Simulation summary

Formula & Space group & Case & Functional & Remark & Result & experimental value \\
\hline
KNa₂Cl₃ & Immm & - & HSE06 & - & computed direct gap Eg,dir 6.411 eV & - \\
Cu₂ScAlO₄ & P-3m1 & - & PBEsol & - & a-axis lattice constant 3.028 Å; lattice parameter c 11.41 Å & - \\
In₄AlP₃Sb₂ & R3m & (11-20)-oriented surface, 8.6 Å film & PBEsol & - & avg. NN distance rNN 2.533 Å; slab thickness between the outermost nuclei 7.760 Å; minimum nearest-neighbour distance 2.322 Å & - \\
ZnGeAsP & I2₁2₁2₁ & - & PET-MAD-S 1.6 (machine-learned potential) & - & bulk modulus B 70 GPa & - \\
corundum (Al₂O₃) & - & neutral Va_Al center, 40-atom cell, Al-rich & MACE-MPA-0+D3(BJ) (machine-learned potential) & - & defect formation energy 12.15 eV & - \\
MgV₂O₆ & C2/m & - & r2SCAN & - & average volume per atom 11.2 Å^3/atom & volume 11.28 Å³/atom (diffraction) \\
In2CS & R3m & (11-20) surface, 11.5 Å film & LDA & doubtful: it includes the strain energy of another functional's geometry & specific surface energy 0.95 J m-2 & - \\
Zn₄SSe₂Te & P3m1 & (11-20)-oriented surface, 4.1 Å film & r2SCAN+rVV10 & - & E_vac − E_CBM 3.03 eV & - \\